Compound & Symmetry & Case & expt. & Theory & Remark & Calculated energy band gap [eV] \\
\hline
CaGeS2 & Pm & - & - & DD-PBE0 & - & 1.01 \\
Sr$_2$Hf$_3$O$_8$ & C2/m, no. 12 & at 1.5 GPa & - & LDA & - & 4.21 \\
FeCo5 & P-62m & - & - & WC & - & 0.00 \\
In$_3$ScO$_6$ & R-3, no. 148 & - & - & HSE & - & 3.46 \\
delafossite ScCuO$_2$ & R-3m, no. 166 & - & optical gap = 3.88 eV (3-layer polytype, powder, UV-vis absorption spectra) & vdW-DF-cx & - & 2.34 \\
NbW & Fd-3m, no. 227 & -3% uniaxial strain along [001] & - & MVS & - & 0.00 \\
Cd$_5$HgSe$_6$ & P31m, no. 157 & - & - & HSE & - & 1.27 \\
ZnAlPS & R3m, no. 160 & - & - & HSE & - & 3.00 \\
La$_2$FeAlO$_6$ & I4/m, no. 87 & +3% biaxial strain in the (001) plane & - & PBEsol+U & not the ground state & 2.04 \\
beta-cristobalite silica & I-42d, no. 122 & - & SiO2 (phase not stated): band gap = 9.0 eV (300 K) & r²SCAN & - & 6.53 \\
RbFeF$_6$ & R-3m, no. 166 & - & - & r2SCAN+SOC & - & 2.12 \\
Mg$_3$Pd$_2$CuGa$_3$ & P-62m, no. 189 & - & - & AM05 & - & 0.00 \\
Cs$_2$KAlH$_6$ & Fm-3m, no. 225 & - & - & GGA-PBEsol & - & 2.86 \\
KAgHfF$_6$ & P312, no. 149 & - & - & EV93 & - & 3.72 \\
NiCrF$_6$ & R-3, no. 148 & on the lattice of NiMoF6 & - & HSE & - & 2.81 \\
Cs$_2$CaCd$_2$Se$_4$ & C2/m, no. 12 & -2% biaxial strain in the (010) plane & - & DD-r2SCANH & - & 3.13 \\
ordered Cs$_{1.5}$K$_{0.5}$LiP & Pm, no. 6 & +1.12% shear strain between [001] and [010] & - & HSE & - & 1.65 \\
Hf$_4$AlAsN$_2$ & P-6m2, no. 187 & - & - & HISS & - & 0.00 \\
Li$_2$SiSSe$_2$ & Imm2, no. 44 & - & - & MS0 & - & 1.06 \\
TaRuBi & F-43m, no. 216 & - & - & HSE & - & 1.26 \\
PtPd$_2$Cd & P4/mmm, no. 123 & on the lattice of PtPd2In & - & PBEsol+DMFT & - & 0.00 \\
Li2CrInO4 & C2/m & - & - & r²SCAN & - & 2.56 \\
ordered Mg$_{0.375}$Cd$_{0.625}$S$_{0.625}$Te$_{0.375}$ & P3m1, no. 156 & - & - & M06-2X & - & 3.10 \\
LiAgF$_2$ & R-3m, no. 166 & - & - & HSE & - & 3.40 \\